BiNi₂Te (P6̄m2, hexagonal) | DFT (r2SCAN) | calculated band gap 0.00 eV
Co₃GdB₂ (P6/mmm, hexagonal) | DFT (r2SCAN) | V/N 10.8 Å³ per atom; vs observed: volume = 11.15 Å³/atom (diffraction)